hafnon (HfSiO4): theory against experiment

Volume. Calculations give 10.85 Å³/atom with MACE-MPA-0+D3(BJ) (machine-learned potential), 10.98 Å³/atom with SevenNet-0 (machine-learned potential), 10.48 Å³/atom with DFT (LDA), 10.55 Å³/atom with SCAN+rVV10, 10.78 Å³/atom with PBE0, 10.78 Å³/atom with r²SCAN+U, 11.06 Å³/atom with DFT (PBE), 10.76 Å³/atom with DFT (PBEsol), 10.66 Å³/atom with MS2, 10.99 Å³/atom with BEEF-vdW, 10.68 Å³/atom with OFR2, 10.75 Å³/atom with DFT (r2SCAN), 10.82 Å³/atom with LAK and 10.79 Å³/atom with hybrid DFT (HSE06). In the lab it is 10.73 Å³/atom (diffraction).

Lattice thermal conductivity at 300 K. Calculations give 14.5 W/(m K) with Slack's formula on r²SCAN's elastic constants, 17.33 W/(m K) with PET-OMat-S (machine-learned potential), 20.17 W/(m K) with DFT (r2SCAN), 19.96 W/(m K) with Boltzmann equation in the hybrid HSE06, by the Boltzmann equation in HSE06, 21.33 W/(m K) with Boltzmann equation in PET-MAD, on a structure that the potential relaxed and DFT didn't, by the Boltzmann equation in a learned potential, 20.3 W/(m K) with Boltzmann equation in r²SCAN, 19.47 W/(m K) with DFT (PBEsol), 19.47 W/(m K) with Boltzmann equation in PBEsol, 18.35 W/(m K) with PET-OMat-S+D3(BJ) (machine-learned potential), 19.97 W/(m K) with Boltzmann equation in the hybrid HSE06, 21.25 W/(m K) with PET-MAD-S 1.6+D3(BJ) (machine-learned potential), 19.58 W/(m K) with PET-OMAD-S (machine-learned potential) and 21 W/(m K) with PET-MAD-S 1.6 (machine-learned potential). Measurements give 11 W/(m K) (thermal conductivity, polycrystal, 295 K) and 13.3 W/(m K) (thermal conductivity, polycrystal, 97.6% dense, 303 K, laser flash and hot disk).

Thermal expansion at 300 K. Calculations give 2.8 10⁻⁶/K with r²SCAN, quasi-harmonic to first order, 2.9 10⁻⁶/K with fully quasi-harmonic phonons in HSE06 (with r²SCAN's k-mesh correction), 2.9 10⁻⁶/K with PBEsol, quasi-harmonic to first order, 2.8 10⁻⁶/K with DFT (r2SCAN), 2.9 10⁻⁶/K with first-order quasi-harmonic phonons in HSE06 (with r²SCAN's k-mesh correction), 2.757 10⁻⁶/K with DFT (PBEsol), 2.641 10⁻⁶/K with PET-OMAD-S (machine-learned potential) and 3 10⁻⁶/K with PBEsol, fully quasi-harmonic. Experiment gives 2.77 10⁻⁶/K (polycrystal, 298 K, high-temperature XRD) and 3.6 10⁻⁶/K (298 to 1573 K, XRD).

Lattice constant a. Calculations give 6.556 Å with DFT (r2SCAN), 6.56 Å with hybrid DFT (HSE06), 6.646 Å with DFT (PBE), 6.561 Å with DFT (PBEsol) and 6.524 Å with DFT (LDA). In the lab it is 6.572 Å (zircon), 6.573 Å (hafnon) and 6.571 Å (zircon-type tetragonal, ceramic, 300 K, X-ray diffraction).